Within GGA-PBE, NbP (Fm-3m) is found to have an enthalpy of formation of -0.65 eV per atom.
Within r²SCAN, Ba2O6TiZr (P4/mmm, no. 123) (+3% uniaxial deformation along [110], cell otherwise fixed) (remark: doubtful) is found to have a hole conductivity effective mass (directional harmonic mean) of 1.355 m_0.
MoO9STe (Amm2, no. 38) was studied in GGA-PBE, where its calculated density equals 2.928 g/cc, its average distance from each atom to its closest neighbor equals 1.707 Å, its lattice parameter a equals 3.133 Å, its cell length b equals 8.120 Å, its cell parameter along the c axis equals 17.82 Å and its avg. NN distance at the S site (4 neighbors) equals 1.641 Å.
tetragonal InTe (I4/mcm) was studied in GGA-PBE, where its volume equals 33.2 Å3/atom. Measurements on InTe (Fm-3m) find a volume of 29.22 Å³/atom (diffraction).
Hg2STe (R-3m, no. 166) was studied in PET-OMat-S (machine-learned potential), where its volume equals 25.4 Å3/atom.
Within HSE06@PBE, B6N5P (R3, no. 146) (under biaxial strain of -3.6% in the (0001) plane, other dimensions fixed) is found to have a calculated direct gap Eg,dir of 4.592 eV.
Within r²SCAN, orthorhombic SiS2 (Ibam) (at 8 GPa) is found to have a hole conductivity effective mass (directional harmonic mean) of 0.833 m_0.
Within GGA-PBE, a 2D sheet of S2Te2VW is found to have a density of states N(E) averaged over approximately EF ± 0.2 eV of 0.563 states/eV per atom, a spin polarisation of the electronic states near the Fermi level of -27.90 % and a highest spin moment of any atom of 0.310 Bohr magnetons.
As2NbP2Ta (Cm, no. 8) was studied in SevenNet-0 (machine-learned potential), where its enthalpy of formation equals -0.56 eV per atom.
Within r²SCAN+D4, CaMg2Sb2 (P-3m1) (on the lattice of CaMg2Bi2) is found to have a θD from the mean sound velocity of 284.4 K.
S9SeSn4V (P3m1, no. 156) (biaxially strained by -1.2% in the (0001) plane) was studied in LDA, where its calculated energy gap equals 0.00 eV.
Within SevenNet-0 (machine-learned potential), Cd2HfO6Zr (I4/m, no. 87) is found to have a lowest optical-branch frequency at the BZ center (negative for an imaginary mode) of -206.9 1/cm.
Within GGA-PBE, CoPtPdZn (Pmm2) (-2% biaxial strain in the (100) plane) is found to have a lattice parameter a of 2.837 Å, a cell length b of 3.546 Å, a cell parameter along the c axis of 5.461 Å, a calculated density of 12.87 g/cc, an average distance from each atom to its closest neighbor of 2.626 Å and a distance from palladium to the closest atom in its first coordination shell of 2.641 Å.
w-BN (uniaxial [11-20] strain of -1%) was studied in GGA-PBEsol, where its volume equals 5.8 Å3/atom. In the lab, unstrained BN (F-43m) shows a volume of 5.91 Å³/atom (diffraction).
BaPt5 (P6/mmm, no. 191) (under biaxial strain of -1.5% in the (0001) plane, other dimensions fixed) was studied in LAK, where its density of states N(E) averaged over approximately EF ± 0.2 eV equals 0.588 states/eV per atom, its energy relative to the unstrained structure equals 8.585 meV atom⁻¹ and its ⟨σ∥⟩ (tension positive) equals -4.312 GPa.
Nd2O4Pd (I4/mmm, no. 139) was studied in SevenNet-0 (machine-learned potential), where its lowest optical-branch frequency at the BZ center (negative for an imaginary mode) equals -54.44 1/cm.